{"formula": "3R-molybdenum diselenide", "case": "2D form, 1 monolayer", "xc": "LDA", "electron affinity [eV]": 4.01}
{"formula": "(11-20) copper indium telluride surface", "sg": "P3m1, no. 156", "case": "4.4-Å-thick slab", "xc": "PBE", "electron affinity [eV]": 3.76}
{"formula": "PdSeO3", "case": "sheet", "xc": "HSE06", "electron affinity [eV]": 3.80}
{"formula": "Sb2Se2Te", "case": "sheet, under -1.6% of biaxial strain in its plane", "xc": "LAK", "remark": "doubtful", "electron affinity [eV]": 4.06}
{"formula": "BaSnS2", "sg": "P21/c", "case": "(010) surface, 6.0 Å film", "xc": "PBEsol", "electron affinity [eV]": 1.99}
{"formula": "WSeTe", "sg": "R3m", "case": "sheet, 3 layers", "xc": "PBE+D3(BJ)", "remark": "doubtful", "electron affinity [eV]": 5.11}
{"formula": "(11-20) ordered Zn0.5Hg0.5Se0.5Te0.5 surface", "sg": "R3m, no. 160", "case": "8.6-Å-thick slab", "xc": "r2SCAN", "electron affinity [eV]": 4.06}
{"formula": "tetradymite-type Sb2SeTe2", "case": "2D form, 1 monolayer", "xc": "rVV10", "electron affinity [eV]": 4.54}
{"formula": "(100) LiC surface", "sg": "Immm, no. 71", "case": "7.3-Å-thick slab", "xc": "LAK", "electron affinity [eV]": 2.27}
{"formula": "(110) zincblende zinc sulfide surface", "sg": "F-43m, no. 216", "case": "5.7-Å-thick slab", "xc": "WC", "electron affinity [eV]": 3.60, "measured": "electron affinity 3.8 eV ((110) face, photoemission ionisation energy minus band gap)"}
{"formula": "(100) InGaAlN3 surface", "sg": "P21, no. 4", "case": "14.7-Å-thick slab", "xc": "PBE+D3", "electron affinity [eV]": 4.03}
{"formula": "orthorhombic arsenic", "case": "2D form, 1 monolayer", "xc": "PBEsol+D3(BJ)", "electron affinity [eV]": 3.89}
{"formula": "(11-20) ordered InP0.5Sb0.5 surface", "sg": "P3m1, no. 156", "case": "6.7-Å-thick slab", "xc": "PBE+D3", "electron affinity [eV]": 4.26}
{"formula": "(11-20) LaY2LuO6 surface", "sg": "P3m1, no. 156", "case": "3.7-Å-thick slab", "xc": "RPBE", "electron affinity [eV]": 0.89}
{"formula": "(010) ordered In0.4Ga0.6P surface", "sg": "Cm, no. 8", "case": "8.0-Å-thick slab", "xc": "PBE", "electron affinity [eV]": 3.96}
{"formula": "aluminum monoselenide", "sg": "C2/m, no. 12", "case": "2D form, 2 ML", "xc": "rev-vdW-DF2", "electron affinity [eV]": 3.72}
{"formula": "(001) rutile hafnium oxide surface", "sg": "P42/mnm, no. 136", "case": "4.8-Å-thick slab", "xc": "PBEsol", "electron affinity [eV]": 2.17, "measured": "HfO2 (phase not stated): electron affinity 2.7 eV"}
{"formula": "alpha-quartz SiO2", "sg": "P3221", "case": "(0001) surface, 5.5 Å film", "xc": "HSE06@PBE", "electron affinity [eV]": 4.33, "measured": "SiO2 (amorphous): electron affinity 0.9 eV (298 K)"}
{"formula": "Na2ReI6", "sg": "R-3", "case": "sheet, 2 layers", "xc": "rev-vdW-DF2", "electron affinity [eV]": 5.35}
{"formula": "ordered MoTe1.5S0.5", "sg": "Cm, no. 8", "case": "2D form, 3 ML", "xc": "rVV10", "remark": "doubtful", "electron affinity [eV]": 3.87}
{"formula": "InS", "case": "sheet", "xc": "optB86b-vdW", "electron affinity [eV]": 4.73}
{"formula": "(100) magnesium metasilicate surface", "sg": "C2/m, no. 12", "case": "10.4-Å-thick slab", "xc": "PBE", "electron affinity [eV]": 3.42}
{"formula": "Cd2STe", "sg": "R3m", "case": "(11-20) surface, 4.4 Å film", "xc": "PBE0@PBE", "electron affinity [eV]": 3.11}
{"formula": "(101) bismuth oxyselenide surface", "sg": "I4/mmm, no. 139", "case": "11.2-Å-thick slab", "xc": "PBE", "electron affinity [eV]": 3.24}
{"formula": "(001) scandium tantalate surface", "sg": "C2/m, no. 12", "case": "13.0-Å-thick slab", "xc": "PBE", "electron affinity [eV]": 3.13}
{"formula": "ordered WS1.5Se0.5", "sg": "Cm, no. 8", "case": "2D form, 2 ML", "xc": "PBEsol", "remark": "doubtful", "electron affinity [eV]": 3.73}
{"formula": "(100) theta-alumina surface", "case": "17.4-Å-thick slab", "xc": "r2SCAN", "electron affinity [eV]": 1.88, "measured": "Al2O3 (amorphous): electron affinity 3 eV"}
{"formula": "(11-20) ordered Mg0.25Zn0.75O surface", "sg": "R3m, no. 160", "case": "6.4-Å-thick slab", "xc": "r2SCAN", "electron affinity [eV]": 3.74}
{"formula": "K2Pb2PSb", "sg": "P3m1", "case": "(11-20) surface, 6.7 Å film", "xc": "HSE06@PBE", "electron affinity [eV]": 2.92}
{"formula": "2H epsilon-gallium selenide", "case": "2D form, 4 ML", "xc": "PBE+D3(BJ)", "electron affinity [eV]": 4.08, "measured": "GaSe (phase not stated): electron affinity 3.35 eV"}
{"formula": "Sn2GeS2Se4", "case": "2D form", "xc": "PBEsol", "remark": "doubtful", "electron affinity [eV]": 5.39}
{"formula": "(11-20) ordered Ga0.5Al0.5As surface", "sg": "P3m1, no. 156", "case": "10.0-Å-thick slab", "xc": "PBEsol", "electron affinity [eV]": 4.00}